Simulation summary

| Crystal | Space group | System | measured | Method | Remark | Result |
|---|---|---|---|---|---|---|
| ScZrN2 | P4/mmm, no. 123 | - | - | r2SCAN | - | mean linear thermal expansion at 300 K in the full quasi-harmonic approximation by r2SCAN 6.8 10⁻⁶/K; share of the positive part of the expansion at 300 K that modes with a negative Grüneisen parameter cancel, by r2SCAN 0.00 % |
| spinel Mg2GeO4 | - | - | Mg2GeO4 (spinel, Fd-3m): optical gap = 5.1 eV (film, spectroscopic ellipsometry) | HSE06 | - | theoretical band gap 5.28 eV |
| SrNi2Ge | P63/mmc | - | - | r2SCAN | - | lowest plasma frequency of any direction 1.56 eV; highest plasma frequency of any direction 6.31 eV; plasma frequency along a 6.31 eV; plasma frequency along b 6.31 eV; plasma frequency along c 1.56 eV; root-mean-square Fermi velocity 6.05 10⁵ m/s |
| Y2V2O7 | Fd-3m | - | - | r2SCAN+U | - | largest atomic moment 0.85 μB; magnetisation 0.19 T; lead of parallel spins over the best other order 6 meV per magnetic atom |
| KLiTiO3 | C2/c, no. 15 | - | - | TASK | - | theoretical excess of the least direct gap over the band gap in TASK 0.06 eV |
| CdMoTeO6 | P-42_1m, no. 113 | - | - | r2SCAN+U+rVV10 | - | exfoliation energy 34.7 meV/Å²; exfoliation energy without the dispersion term 16.33 meV/Å² |
| beta-Na2NpO4 | - | neutral O monovacancy (VO), O-rich | - | r2SCAN+U | - | defect formation energy 3.61 eV |
| CdS | P6_3mc, no. 186 | - | CdS (sphalerite, F-43m): band gap = 2.42 eV (298 K) | HSE06 | - | theoretical band gap 2.15 eV |
| Sr2FeO4 | I4/mmm, no. 139 | - | - | r2SCAN | - | share of the equilibrium shape on {001} 39.5 % |
| (0001) Zr5Pb3Sn surface | P6_3/mcm, no. 193 | - | - | r2SCAN | - | work function 3.70 eV |
| La3GaTe2 | Fddd, no. 70 | - | - | r2SCAN+rVV10 | - | density 6.19 g/cm³; energy above competing phases 33 meV/atom; cohesive energy 4.91 eV/atom; states at Fermi level 0.35 per eV per atom |
| (112) Ag4TeS5 surface | I4/m, no. 87 | - | - | r2SCAN | - | surface energy 0.39 J/m2 |
| rosiaite (PbSb2O6) | - | - | band gap = 3.54 eV (powder, UV-vis diffuse reflectance) | HSE06 | - | theoretical least direct gap 3.73 eV; theoretical band gap with spin-orbit coupling 3.19 eV |
| LaMnSb3 | Pbcm, no. 57 | elements: metals | - | r2SCAN+rVV10 | another defect is cheaper | energy of the cheapest swap of two unlike atoms 2.87 eV |
| Hf20Ag3ZnSn12 | P-31m, no. 162 | - | - | r2SCAN | - | energy of formation -0.39 eV/atom |
| Rb4CuSi2O7 | P-1, no. 2 | - | - | r2SCAN | - | net moment 0.00 μB/atom |
| Mn3Pt7 | C2/m, no. 12 | - | - | r2SCAN | - | bulk modulus 211 GPa |
| Dy3Au3Bi4 | I-43d | - | - | the study of doping limits (r2SCAN, against HSE06's band edges) | - | n-type doping limit below the conduction-band bottom -0.15 eV; p-type doping limit above the valence-band top -0.18 eV |
| CaTm2Se4 | Pnma, no. 62 | - | CaTm2Se4 (rhombohedral): density = 5.99 g/cm³ (X-ray) | HSE06 | - | density 6.31 g/cm³; energy above competing phases 6 meV/atom |
| InGa2AlO6 | C2/c, no. 15 | Ag interstitial defect (Ag_i) | - | the study of a defect (r2SCAN, against HSE06's band edges) | - | defect's formation energy in mid-gap, under the growth that favours it 3.35 eV; interstitial's formation energy in mid-gap, from its element 3.35 eV |
| UHf2N4 | Cmcm, no. 63 | - | - | r2SCAN | - | largest atomic moment 1.36 μB; magnetisation 0.00 T; lead of parallel spins over the best other order -28 meV per magnetic atom |
| CuAg | P4/mmm, no. 123 | - | - | r2SCAN | - | energy of formation 0.12 eV/atom |
| ZnGa2GeN4 | Pmn2_1, no. 31 | - | ZnGa2GeN4 (alloy, P63mc): band gap = 3.02 eV | HSE06+D3 | - | theoretical least direct gap 3.41 eV; theoretical band gap with spin-orbit coupling 3.41 eV; density 6.23 g/cm³; energy above competing phases -1 meV/atom |
| ScCrO3 | Pnma | - | - | r2SCANh | - | theoretical least direct gap 3.82 eV; density 4.87 g/cm³; energy above competing phases 22 meV/atom |
| TmCoO3 | Pnma | (121) surface | - | r2SCAN+rVV10 | 4f levels left out | semilocal electron affinity 5.11 eV; semilocal ionisation energy 6.25 eV |
| Sr16Ge15NbO48 | Fm-3m | (100) surface | - | r2SCAN | - | surface energy 1.20 J/m2 |
| (210) ScPtGa surface | Pnma, no. 62 | - | - | r2SCAN | - | adsorption energy of H by r2SCAN -0.62 eV; adsorption energy of S by r2SCAN -2.29 eV; adsorption energy of H less that of S by r2SCAN 1.67 eV |
| (010) Ca2LaTaO6 surface | Pc, no. 7 | - | - | r2SCAN | - | ionization energy 5.96 eV |
| In2TeSe2 | R-3m, no. 166 | - | - | r2SCAN | - | net moment 0.00 μB/atom |
| (01-11) FeCo2 surface | P-3m1, no. 164 | - | - | r2SCAN | - | work function 4.87 eV |
| BaTi2O5 | Pnma, no. 62 | - | BaTi2O5 (C2): volume = 12.70 Å³/atom (293 K, diffraction) | r2SCAN+U | - | volume 13.8 Å³/atom |
| CuMg2GaS4 | I-42m, no. 121 | - | - | r2SCAN | - | electronic permittivity by r2SCAN 5.21 |